crystal & space group & case & theory & calculated bandgap [eV] & measured \\
\hline
In6AlP3As4 & R3m, rhombohedral & at a pressure of 2 GPa & DFT (PBEsol) & 0.00 & - \\
rhombohedral LAO & R-3c, rhombohedral & - & MGGAC & 4.68 & band gap = 5.6 eV (perovskite) \\
Co8Li3ZnGe4 & I4/mmm, tetragonal & - & PBEsol+SOC & 0.00 & - \\
BiNi2GaO6 & R3 & -1.2% biaxial strain in the (11-20) plane & HSEsol & 1.08 & - \\
gallium sesquisulfide & R-3m, rhombohedral & at a pressure of 6 GPa & LDA (VWN) & 0.00 & Ga2S3 (monoclinic, Cc) at ambient pressure: band gap = 3.05 eV (single crystal, 300 K, thermoreflectance) \\
Ba2NiF6 & I4/mmm, tetragonal & - & HSE06 hybrid DFT & 5.45 & - \\
Nb3VO10 & P1, triclinic & (001) biaxial strain, ε = +1.6% & r2SCAN meta-GGA & 2.35 & - \\
Pb3Sn3SSe5 & P3m1, trigonal & - & HSE06 hybrid DFT & 0.37 & - \\